Simulation summary

When monoclinic Ca3AgSn3 intermetallic in C2/m, No. 12 is calculated with r2SCAN, the V/N is 28.0 A^3/atom.
We ran r2SCAN+rVV10 on rhombohedral barium gallium iodide (BaGa2I6) in R3, No. 146 and found that its V/N is 43.4 A^3/atom.
We ran HSEsol on ZnAlSbTe in R3m and found that its V/N is 28.4 A^3/atom.
We ran r2SCAN on rhombohedral magnesium manganese selenide (MgMnSe2) in R-3m, No. 166 and found that its V/N is 20.4 A^3/atom.
We ran r2SCAN+rVV10 on orthorhombic strontium calcium magnesium phosphide (SrCaMgP2) in Cmc21, No. 36 and found that its V/N is 24.6 A^3/atom.
When CuNd2BaO5 (P4/mbm) is measured, the volume is 14.49 Å³/atom (diffraction). We ran r2SCAN on brown phase CuNd2BaO5 and found that its V/N is 14.6 A^3/atom.
Measurements on MgRh2O4 (Fd-3m) find a volume of 11.08 Å³/atom (diffraction). We ran r2SCAN on spinel MgRh2O4 in Fd-3m and found that its V/N is 11.1 A^3/atom.
Experiment gives V3Sb (Pm-3n) a volume of 15.07 Å³/atom (diffraction). We ran r2SCAN on V3Sb in Pm-3m and found that its V/N is 15.0 A^3/atom.
We ran r2SCAN on monoclinic zirconium nickel germanide (ZrNi3Ge2) in C2/m, No. 12 and found that its V/N is 13.8 A^3/atom.
When triclinic Li2C6N9H2Cl in P1, No. 1 is calculated with r2SCAN+rVV10, the V/N is 10.5 A^3/atom.
As measured, TaBO4 (I41/amd) has a volume of 8.82 Å³/atom (diffraction). We ran r2SCAN on TaBO4 in I41/amd and found that its V/N is 8.8 A^3/atom.
When orthorhombic AlZnON in Pca21, No. 29 is calculated with HSEsol, the V/N is 10.8 A^3/atom.